Simulation summary

## Zr5TiN6 (space group C2/m), (111) surface
RPA, on RPBE's structures results
ΔE_ads of CO at the RPA level: -1.60 eV

## La₈Ir₂₄Al₁₅Si (space group Cmm2)
r2SCAN meta-GGA results
net spin moment: 0.00 Bohr magnetons per atom

## Ag₂CdGeS₄ (space group Pmn2₁)
HISS results
HISS-predicted energy gap: 2.26 eV
theoretical difference between the lowest direct and fundamental band gaps (E_dir − E_g) in HISS: 0.00 eV
measured: Ag2CdGeS4 (Pna21): band gap = 2.32 eV (UV/vis/NIR diffuse reflectance)

## orthorhombic Rb₂MoO₄ (space group Pnma)
r2SCAN+rVV10 results
enthalpy of formation: -2.29 eV per atom
measured: Rb2MoO4 (C2/m): formation enthalpy = -1493.7 kJ/mol, or -2.2116 eV/atom

## (101̄0)-oriented Hf₂Mn₃Ge surface (space group P6₃/mmc)
r2SCAN meta-GGA results
work function Φ: 4.36 eV

## (101̄4)-oriented Zr₂BN surface (space group R3̄m)
r2SCAN meta-GGA results
surface energy per unit area: 1.59 J m⁻²

## CuAsSe (space group Pnma)
r2SCAN meta-GGA results
bulk modulus: 69 GPa

## MoPd₁₆Si₁₅ (space group Cm), Mo in dilute solid solution
r2SCAN meta-GGA results
remark: with the Mo on Pd
solution energy E_sol of the solute: -0.38 eV
dopant solution energy at the solubility limit: 1.04 eV
ΔV per solute atom: 0.7 Å³
E_b (solute–vacancy): -0.64 eV

## La₃YO₆ (space group R3̄)
r2SCAN+rVV10 results
bulk modulus: 128 GPa

## Ti₅MoN₆ (space group C2/m)
r2SCAN meta-GGA results
remark: 100% if the elements aren't told apart
fraction of the Wulff shape covered by the predominant {hkl} family: 66 %

## (011)-oriented Ba₆Pd surface (space group Pnma)
r2SCAN meta-GGA results
surface energy per unit area: 0.33 J m⁻²

## ThRu₃C (space group Pm3̄m)
r2SCAN+rVV10 results
net spin moment: 0.00 Bohr magnetons per atom

## TlBO₂ (space group P4₁)
r2SCAN meta-GGA results
enthalpy of formation: -1.97 eV per atom

## SmNiSb₂ (space group P4/nmm)
r2SCAN+rVV10 results
cell volume per atom: 22.6 Å³ per atom

## MgTeO₄ (space group Cmcm)
DD-RSH-CAM with spin-orbit coupling results
theoretical band gap: 5.83 eV

## TiPtSi (space group Pnma), selenium at an interstitial site
r2SCAN meta-GGA results
remark: with the framework broken
E_b of one added Se atom: -4.95 eV

## Sr₃Ir₂O₉ (space group R3̄c)
HSE06 hybrid DFT results
theoretical lowest direct bandgap: 2.24 eV

## CaPtGa₂ (space group Cmcm)
r2SCAN meta-GGA results
theoretical band gap: 0.00 eV

## (311)-oriented cubic spinel CdV₂O₄ surface
r2SCAN meta-GGA results
E_ads of COOH (r2SCAN): -2.51 eV
E_ads of HCOO (r2SCAN): -3.77 eV
r2SCAN adsorption energy difference (COOH minus HCOO): 1.256 eV

## AgZn₂InS₄ (space group I4̄)
r2SCAN meta-GGA results
theoretical density: 4.57 g/cm³
energy above the convex hull of competing phases: 13 meV/atom
cohesive energy: 3.27 eV per atom

## CrO₃ (space group Ama2)
r2SCAN, of the electrons alone, at long wavelengths results
birefringence magnitude: 0.470
refractive index: 1.934
measured: CrO3 (Ama2): refractive index = 1.722 (film, at 248 nm)

## NdHBr₂ (space group P6₃/mmc)
HSE06 hybrid DFT results
remark: 4f levels left out
theoretical lowest direct bandgap: 4.63 eV

## (114)-oriented PbZrO₄ surface (space group I4₁/a)
r2SCAN meta-GGA results
surface energy per unit area: 1.23 J m⁻²

## moganite (SiO2) (space group C2/c), interstitial Ag
r2SCAN, against HSE06's band edges results
E_C − E_D: 1.65 eV
acceptor energy level E_A measured from the top of the valence band: 6.37 eV
depth of the defect's deepest level from the nearer band edge: 1.65 eV

## monoclinic MgWO₄, neutral vacancy on the tungsten sublattice, W-rich
r2SCAN meta-GGA results
ΔE_f: 14.23 eV

## (101)-oriented HgZnGe₂As₄ surface (space group I4̄)
r2SCAN meta-GGA results
surface energy per unit area: 0.64 J m⁻²

## (201̄)-oriented CsBi₅S₈ surface (space group C2/m)
r2SCAN meta-GGA results
ionization energy: 4.59 eV

## (210)-oriented inverse Heusler Fe₂CoSi surface (space group F4̄3m)
r2SCAN meta-GGA results
work function Φ: 4.34 eV

## (110)-oriented AlTa₂O₆ surface (space group P4₂/mnm)
r2SCAN meta-GGA results
ionization energy: 4.56 eV

## La₂Al₂Ge (space group Cmcm)
r2SCAN+rVV10 results
theoretical density: 5.24 g/cm³
energy above the convex hull of competing phases: 5 meV/atom
cohesive energy: 4.73 eV per atom
DOS(E_F): 0.40 per eV per atom

## Ho2TeSe2 (space group Immm), neutral Se vacancy, Se-rich
r2SCAN+rVV10 results
ΔE_f: 4.86 eV

## SF₄ (space group P2₁2₁2₁)
r2SCAN+rVV10 results
crystal lattice energy: 45.2 kJ/mol